Computed values

Task: estimate the r²SCAN result for monoclinic CoFe$_4$Sb$_2$Te$_2$ in No. 8.
Answer: calculated density 7.35 g cm⁻³, energy relative to the most stable decomposition products 133 meV atom⁻¹, cohesive energy 3.66 eV/atom and density of states at the Fermi level 0.21 per eV per atom

Q: What does the study of doping limits (r²SCAN+rVV10, against HSE06's band edges) give for orthorhombic ordered Cd$_{0.5}$Zn$_{0.5}$S in No. 26?
A: The p-type pinning energy relative to the VBM is -0.30 eV, the n-type doping limit below the CBM is -0.28 eV and the larger of the doping-limit offsets E$_C$ − E$_{lim}$(n) and E$_{lim}$(p) − E$_V$ is -0.28 eV.

Measurements on GaTaO4 (P2/c) find a band gap of 4.61 eV (powder, diffuse reflectance).
Q: What does r²SCANh give for tetragonal gallium tantalum oxide (GaTaO$_4$) in No. 109?
A: The calculated energy gap is 3.84 eV.

Q: What does r²SCAN give for the (20-21) surface of Nd2CuGa3 in P6/mmm?
A: The surface energy per unit area is 1.07 J m-2.

Q: What does HSE give for triclinic Al$_7$GaMn$_3$SrTe$_{16}$ in No. 1 (remark: the magnetic order is undecided)?
A: The magnetic moment per atom is 0.18 μB per atom.

Task: estimate the r²SCAN+rVV10 result for tetragonal silver gallium sulfide (AgGa$_5$S$_8$) in No. 111.
Answer: shear modulus of elasticity 23 GPa and Young's modulus 59 GPa

Q: What does r²SCAN+rVV10 give for K3BiO in P21/m?
A: The shear modulus of elasticity is 8 GPa and the Young's modulus is 20 GPa.

Q: What does r²SCAN give for the triclinic Ca$_5$F$_6$MgO$_6$W (011) surface in No. 1?
A: The surface energy per unit area is 0.75 J m-2.

Task: estimate the HSEsol result for tetragonal Be$_7$Cu$_{16}$PbSi$_7$SnTe$_{32}$ in No. 111.
Answer: magnetic moment per atom 0.00 μB per atom

Task: estimate the HSE06+D3 result for WB2S4 in P-6m2.
Answer: calculated energy gap 1.98 eV

Task: estimate the r²SCAN result for NdSb5O12 in R-3m.
Answer: shear modulus of elasticity 64 GPa and Young's modulus 158 GPa

Task: estimate the r²SCAN result for SmLuO2I2 in P4mm (remark: 4f moments left out).
Answer: magnetic moment per atom 0.00 μB per atom